DFT results

Within r²SCAN, MnNiSi (Pnma) is found to have a bulk elastic modulus of 156 GPa.
NbO(PO4) (niobium oxyphosphate) (Cc) was studied in r²SCAN, where its bulk elastic modulus equals 67 GPa.
Within GGA-PBEsol, BaPdSi3 (I4mm) is found to have a bulk elastic modulus of 91 GPa.
LaCrAsO6 (Cc) was studied in r²SCAN+U, where its bulk elastic modulus equals 157 GPa.
Within r²SCAN+rVV10, In4GeSb2Te (I-42m) is found to have a bulk elastic modulus of 45 GPa.
Within r²SCAN+rVV10, Na2LiBe2F7 (P-421m) is found to have a bulk elastic modulus of 45 GPa.
Ti6SiN4 (Cmcm) was studied in r²SCAN, where its bulk elastic modulus equals 222 GPa.
Within r²SCAN, hexagonal lanthanum oxide (P-3m1) is found to have a bulk elastic modulus of 122 GPa. Measurements on La2O3 (P-3m1) find a bulk modulus of 102 GPa (powder, high-pressure X-ray diffraction).
YCu4Si2 (Cmmm) was studied in r²SCAN, where its bulk elastic modulus equals 131 GPa.
Within GGA-PBEsol, Nb4Cr2Si5 (Ibam) is found to have a bulk elastic modulus of 213 GPa.
SrTb2O4 (Pnma) was studied in r²SCAN, where its bulk elastic modulus equals 117 GPa.
Sc2Zr3N4 (C2/m) was studied in r²SCAN, where its bulk elastic modulus equals 194 GPa.